Computed values

Crystal; Symmetry; System; Theory; Remark; Result; experimental value
SnTiS2Se2; P3m1; under an applied pressure of 4 GPa; rVV10; -; volume 21.5 Å^3/atom; -
ScGa; P21/m; -; LDA; -; density of states within about 0.4 eV of the Fermi energy 0.820 states/eV per atom; -
PdPt5Ge3; Amm2; -; HSE06; doubtful: the cell and its end members may not have kept one structure; Pt2Ge–Pd2Ge mixing energy (P-62m endmembers as reference) -21.61 meV/atom; -
CsScSTe; R3m; -; TM; -; volume 29.9 Å^3/atom; -
BaPdP; P63/mmc; -; PBEsol; doubtful; c-axis resistivity–mean free path product 72.40 10⁻¹⁶ Ω m²; -
TaTi2C2N; P3m1; -; vdW-DF3-opt2; -; volume 10.3 Å^3/atom; -
AgMgCuS2; Pccm; under an applied pressure of 1.5 GPa; DD-RSH-CAM; -; theoretical minimum direct band gap 3.661 eV; -
K2CaIBr3; Cm; -; PBEsol; -; theoretical E_g 3.52 eV; -
GeIn4STe6; P-3m1; -; r²SCAN+rVV10; -; volume 29.4 Å^3/atom; -
CuNbF6; Fm-3m; -; PBE0; -; theoretical E_g 3.08 eV; -
Ti2Co; I4/mmm; under an applied pressure of 8 GPa; PBEsol; without LO-TO splitting; highest phonon wavenumber at q = 0 (without LO–TO splitting) 352 cm^-1; -
TiRh5; Cmmm; +2% uniaxial deformation along [001], cell otherwise fixed; PBEsol; -; "density of states within about 0.2 eV of the Fermi energy 1.106 states/eV per atom; strain energy per atom 6.741 meV/atom; uniaxial stress (tension positive) 7.628 GPa"; -
In3B2As5; R3m; -; optB86b-vdW; -; volume 22.6 Å^3/atom; -
MnFeCoNi; I-4m2; -; HSE06; doubtful: it relaxed to a cell whose proportions differ from the given one's by over 8%; theoretical E_g 0.00 eV; -
NaLi2F3; Immm; -; HSE06; -; "theoretical minimum direct band gap 9.086 eV; Voigt–Reuss–Hill shear modulus 28.01 GPa; Hill-averaged Young's modulus 72.10 GPa; Poisson's ratio (Hill) 0.287; aggregate compressional wave velocity V_P 6.005 km/s; polycrystalline transverse sound velocity 3.282 km/s"; -
infinite-layer LaNiO2; -; biaxially strained by -0.8% in the (001) plane; LDA+U; doubtful; volume 12.5 Å^3/atom; -
TiFe2In; Fm-3m; -; LDA; -; magnetic moment 0.21 μ_B/atom; -
Sr3Al2As3P; C2; uniaxial strain ∥ [100]: -1.2%; HSE06; -; theoretical E_g 1.90 eV; -
CaAg4P2; R-3m; -; MACE-MPA-0 (machine-learned potential); -; lowest zone-center optical phonon frequency (negative if imaginary) 63.97 cm^-1; -
Y2LuInO; P4/mmm; under an applied pressure of 15 GPa; PBEsol; -; density of states within about 0.2 eV of the Fermi energy 0.453 states/eV per atom; -
NiWO4; P2/c; -; HSE06; not the ground state; theoretical E_g 3.61 eV; band gap = 3.0 eV (monoclinic wolframite, powder, 300 K, optical absorption)
PbLa2SnO6; R3; -; HSE06+BSE; doubtful; "lowest direct exciton binding energy 0.420 eV; E_X (lowest bright state) 3.500 eV; n(589 nm) with excitonic effects 2.362"; -
SrCaCd2; Fm-3m; -; HSE06; -; "elastic stiffness constant C44 23.77 GPa; Poisson's ratio (Hill) 0.237; aggregate compressional wave velocity V_P 3.297 km/s; polycrystalline transverse sound velocity 1.936 km/s; Θ_D (elastic) 202.5 K"; -
In2B3P5; Imm2; -; PBEsol; -; enthalpy of formation -0.07 eV/atom; -